Calculated properties

With PBEsol, we obtain for monoclinic copper difluoride a volume of 11.5 Å³ per atom. In the lab, it shows a volume of 11.45 Å³/atom (diffraction).
With PBE, we obtain for Rb2LiCuTe2 (P-4m2) a volume of 31.2 Å³ per atom.
Calculations on Li2Ga2Se3S (#4) with PBE yield a volume of 23.2 Å³ per atom.
Calculations on Na2Hg3O4 (C2/m) with r2SCAN yield a volume of 16.8 Å³ per atom.
Calculations on Ba2CdP2 (#36) with r2SCAN yield a volume of 30.8 Å³ per atom.
Calculations on Mn2CrTaO6 (#146) with r2SCAN yield a volume of 10.8 Å³ per atom.
Calculations on AgMn3CrSe5 (#160) with r2SCAN yield a volume of 20.5 Å³ per atom.
Calculations on In6SCl4 (#128) with r²SCAN+rVV10 yield a volume of 27.4 Å³ per atom.
Calculations on Sb2Te2S (#166) with r²SCAN+rVV10 yield a volume of 30.0 Å³ per atom.
Calculations on NaMnGa2O5 (P-1) with r²SCAN+U yield a volume of 12.7 Å³ per atom.
Calculations on FeV2S6 (#162) (no spin) with r2SCAN yield a volume of 17.6 Å³ per atom.
Calculations on NiHf2Te2 (#166) with PBE yield a volume of 25.0 Å³ per atom.
Calculations on Mn2FeCl6 (P42/mnm) with r²SCAN+U+rVV10 yield a volume of 21.9 Å³ per atom.
With r2SCAN, we obtain for Ni3Fe2SiO8 (R-3m) a volume of 9.7 Å³ per atom.
Calculations on RbNiWCl6 (#26) with r²SCAN+U+rVV10 yield a volume of 27.6 Å³ per atom.
With r2SCAN, we obtain for LaPtAs (#194) a volume of 22.5 Å³ per atom.
Calculations on CsFeTiO4 (Ima2) with r2SCAN yield a volume of 19.5 Å³ per atom.
With PBE, we obtain for ZrNiGa (#189) a volume of 15.9 Å³ per atom.
With HSE06, we obtain for BaSr(O2)2 (#123) a volume of 15.4 Å³ per atom.
Calculations on Tb3Mg11Ru2 (P4/mmm) with r2SCAN yield a volume of 21.7 Å³ per atom.
Calculations on Rb2KAlAs2 (#72) with r²SCAN+rVV10 yield a volume of 31.9 Å³ per atom.
Calculations on zinc manganese oxide (ZnMn2O4) (#88) with PBE yield a volume of 10.9 Å³ per atom. In experiments on ZnMn2O4 (I41/amd), the volume is 10.80 Å³/atom (diffraction).
Calculations on Fe2VAl (Fm-3m) with PBE yield a volume of 11.6 Å³ per atom.
With r2SCAN, we obtain for InPS4 (I-4) a volume of 24.9 Å³ per atom. When it is measured, the volume is 23.87 Å³/atom (diffraction).
With r²SCAN+U, we obtain for BeMnCl4 (#121) a volume of 26.9 Å³ per atom.
Calculations on Pb2Al3I13 (R32) with PBE yield a volume of 84.6 Å³ per atom.
With PBE, we obtain for Nb2Os4Si3 (Ima2) a volume of 14.7 Å³ per atom.
With r²SCAN+U, we obtain for FeRhO3 (#194) a volume of 10.7 Å³ per atom.
Calculations on vanadium(II) sulfide (VS) (#194) with PBE yield a volume of 13.3 Å³ per atom. Measurements on VS (Pnma) find a volume of 14.11 Å³/atom (diffraction).
Calculations on KNi3TlS2 (#166) with r²SCAN+rVV10 yield a volume of 20.4 Å³ per atom.
With r2SCAN, we obtain for Li4Al3Hf3O12Cl (#218) a volume of 15.6 Å³ per atom.
Calculations on NaCl (P-1) with r2SCAN yield a volume of 35.0 Å³ per atom. Experimentally, NaCl (Fm-3m) has a volume of 21.99 Å³/atom (293 K, diffraction).